## Lu2N (R-3m)
LDA (VWN) results
near-Fermi-level density of states (DOS, window half-width ≈ 0.2 eV): 0.622 states/eV per atom
mean Fermi speed: 3.707 10⁵ m/s

## HfPtSi (F-43m), -1% uniaxial strain along [001]
DFT (PBEsol) results
E_strained − E_unstrained: 0.943 meV per atom
applied uniaxial stress (σ > 0 for tension): -1.484 GPa

## MgTl2SiTe4 (I-42m), -1.5% uniaxial strain along [100]
PET-OMat-S (machine-learned potential) results
E_strained − E_unstrained: 0.497 meV per atom
applied uniaxial stress (σ > 0 for tension): -0.333 GPa

## Zr2NiAu (P4mm)
DFT (LDA) results
near-Fermi-level density of states (DOS, window half-width ≈ 0.2 eV): 0.685 states/eV per atom
mean Fermi speed: 3.698 10⁵ m/s

## carbon (R-3m), +2.4% uniaxial strain along [0001]
GFN1-xTB (tight binding) results
volume per atom: 8.8 Å3/atom
experimental value: unstrained C (Fd-3m): volume = 5.67 Å³/atom (303 K, diffraction)

## AcAg2BSe4 (I222)
DFT (PBEsol) results
compression modulus: 66 GPa

## Rb2InScS4 (P-3m1)
LAK results
volume per atom: 25.4 Å3/atom

## ordered Mg0.2Zn0.8Se0.2Te0.8 (R3m), at 1 GPa
PET-MAD-S 1.6 (machine-learned potential) results
volume per atom: 27.7 Å3/atom

## MgV3N (Pm-3m)
DFT (PBEsol) results
compression modulus: 193 GPa

## ilmenite-type calcium stannate, -3% uniaxial strain along [11-20], other dimensions held
TASK results
calculated bandgap energy: 5.25 eV
experimental value: unstrained CaSnO3 (R-3): band gap = 4.4 eV (powder, optical absorption)

## TbCuP2 (I-4m2)
DFT (r2SCAN) results
magnetic moment: 1.49 μB per atom

## Ga2BN2Sb (Cm)
hybrid DFT (HSE06) results
calculated bandgap energy: 0.00 eV